Calculated properties

[GGA-PBE] tetragonal TiZrO4 (space group I-4m2): calculated E_gap = 2.19 eV [experiment: TiZrO4 (alloy, Pbcn): band gap 3.65 eV (diffuse reflectance at room temperature)]
[GGA-PBEsol] GaP(110) surface, 7.8 Å film: calculated E_gap = 1.21 eV [experiment: bulk GaP (zincblende, F-43m): band gap 2.25 eV (300 K)]
[GGA-PBE] In2PSb, (11-20) film, about 9 Å thick ({110} on the underlying cubic axes), with As for the outermost Sb: calculated E_gap = 0.83 eV
[r²SCAN] trigonal PtCs2C2(11-20) surface (space group P-3m1), 8.6 Å film: calculated E_gap = 0.80 eV
[HSE] triclinic ZnSn3O4 (space group P-1): calculated E_gap = 1.50 eV
[r²SCAN] Fe5CoNi2 (space group Cmm2), (010) surface, 9.6 Å film: calculated E_gap = 0.00 eV
[HSEsol] Bi4Sb4Se3STe8, sheet: calculated E_gap = 1.13 eV
[HSE06@PBE] hexagonal Mg4SSe3(11-20) surface (space group P-6m2), 8.9 Å film: calculated E_gap = 3.16 eV